Simulation summary

Within DFT-PBEsol, GaCl2 (Pnna) is found to have a V/N of 26.5 Å³/atom. Measurements on it find a volume of 27.92 Å³/atom (diffraction). Nb2CO (P-6m2) was studied in DFT-PBE, where its V/N equals 11.4 Å³/atom. Within optB88-vdW, ordered Hf0.5Ti0.5Te2 (C2/m) is found to have a V/N of 30.2 Å³/atom. Within PET-OMat-S (machine-learned potential), KCrF3 (C2/m) is found to have a V/N of 15.5 Å³/atom. As measured, it has a volume of 14.55 Å³/atom (diffraction). Within DFT-PBEsol, Ta2VCo6Ni3 (R3m) is found to have a V/N of 11.3 Å³/atom. ordered Hf0.25Ti0.75NCl (Cmm2) was studied in PET-OMAD-S+D3(BJ) (machine-learned potential), where its V/N equals 16.2 Å³/atom. NaLi5 (P-62m) was studied in DFT-PBEsol, where its V/N equals 22.8 Å³/atom. Within DFT-PBE, ordered Hf0.5Ti0.5Si0.5Ge0.5O4 (I-4m2) is found to have a V/N of 10.9 Å³/atom. Within DFT-PBE, TlGaTe2 (I4/mcm) is found to have a V/N of 32.1 Å³/atom. In the lab, it shows a volume of 30.48 Å³/atom (diffraction). Within PET-MAD-S 1.6 (machine-learned potential), tetragonal BaO2 (I4/mmm) is found to have a V/N of 16.5 Å³/atom. In the lab, it shows a volume of 16.33 Å³/atom (diffraction). Within MACE-MPA-0+D3(BJ) (machine-learned potential), ZrS3 (P21/m) is found to have a V/N of 20.7 Å³/atom. MoSiC2 (P63mc) was studied in PET-OMat-S (machine-learned potential), where its V/N equals 11.7 Å³/atom. Within PET-OMAD-S (machine-learned potential), AgZr2 (I4/mmm) is found to have a V/N of 20.5 Å³/atom. Experimentally, it has a volume of 21.08 Å³/atom (diffraction). Within DFT-PBEsol, cubic WC is found to have a V/N of 10.3 Å³/atom. In experiments on WC (P-6m2), the volume is 10.38 Å³/atom (diffraction). Within PET-OMat-S (machine-learned potential), Ti3Ni (Pm-3m) is found to have a V/N of 15.4 Å³/atom. Ir2Pd3 (Immm) was studied in DFT-PBEsol, where its V/N equals 14.3 Å³/atom. Within DFT-r2SCAN, Sr2Ca2Bi2O (Imm2) is found to have a V/N of 29.4 Å³/atom. AgCuIn4 (I422) was studied in DFT-r2SCAN, where its V/N equals 20.9 Å³/atom. Within SevenNet-l3i5 (machine-learned potential), TiW (Cmmm) is found to have a V/N of 16.2 Å³/atom. GaAl5AsP5 (Pmm2) was studied in PET-OMAD-S (machine-learned potential), where its V/N equals 20.8 Å³/atom. Within MEAM (force field), Cr3Fe (Fm-3m) (remark: not the ground state) is found to have a V/N of 11.9 Å³/atom. TiNiSi4 (R-3m) was studied in DFT-PBE, where its V/N equals 14.9 Å³/atom. Within DFT-PBEsol, hexagonal Ag2O (P-3m1) is found to have a V/N of 13.7 Å³/atom. Experimentally, Ag2O (Pn-3m) has a volume of 17.98 Å³/atom (diffraction). MgZnO2 (P3m1) was studied in rigid-ion Morse (force field), where its V/N equals 11.8 Å³/atom. NaSb (P2_1/c) was studied in DFT-PBEsol, where its V/N equals 29.0 Å³/atom. When it is measured, the volume is 29.80 Å³/atom (diffraction). Within MACE-MPA-0 (machine-learned potential), ZrPtGe2 (Pmn2_1) is found to have a V/N of 18.5 Å³/atom. Within PET-OMat-S (machine-learned potential), WMo2C3 (P-6m2) is found to have a V/N of 10.5 Å³/atom. Na4Au2SbAs (Amm2) was studied in optB88-vdW, where its V/N equals 24.3 Å³/atom. Within MACE-MPA-0+D3(BJ) (machine-learned potential), TiVP4O14 (P1) is found to have a V/N of 13.1 Å³/atom. CrTiN2 (P4/mmm) was studied in SevenNet-0 (machine-learned potential), where its V/N equals 9.3 Å³/atom. Within DFT (LDA), NbAlN2 (P-3m1) is found to have a V/N of 9.3 Å³/atom. L12-ordered AgAu3 was studied in WC, where its V/N equals 17.2 Å³/atom.